First-principles data

Crystal & Symmetry & observed & Functional & Volume [Å³ per atom] \\
\hline
Hg3CrO2F6 & R-3m & - & r2SCAN+U+rVV10 & 13.8 \\
Zn2Rb4Cs2O5 & C2/m, #12 & - & r2SCAN meta-GGA & 23.0 \\
SbSeBr & Pnma & - & r2SCAN+rVV10 & 28.9 \\
Ru5MnTi6 & Immm, #71 & - & r2SCAN meta-GGA & 14.2 \\
VNi14In & P4/mmm & - & r2SCAN meta-GGA & 11.2 \\
inverse trirutile Mn2TeO6 & P42/mnm, #136 & - & r2SCAN+U & 11.0 \\
LaRuC2 & Cmcm & - & r2SCAN meta-GGA & 14.3 \\
InCu5Ca12 & Immm, #71 & - & r2SCAN meta-GGA & 29.3 \\
OsVLiGe & F-43m, #216 & - & r2SCAN meta-GGA & 13.1 \\
RhCaAs2 & Cmcm, #63 & - & r2SCAN meta-GGA & 20.0 \\
C6H2O2N2Cl2 & P-1, #2 & volume 13.42 Å³/atom (173 K, diffraction) & r2SCAN+rVV10 & 12.9 \\
Y(HSeO3)(SeO3)·2H2O & P212121, #19 & volume 11.44 Å³/atom (120 K, diffraction) & r2SCAN+rVV10 & 11.2 \\
NpTlSbO6 & Imma, #74 & - & r2SCAN+U & 17.0 \\
Np2LaCs3Te6 & C2/m, #12 & - & r2SCAN+rVV10 & 41.7 \\
CrMgKBr6 & P-31c, #163 & - & r2SCAN+U+rVV10 & 30.5 \\
Pd8P2S & C2/m, #12 & - & r2SCAN meta-GGA & 14.8 \\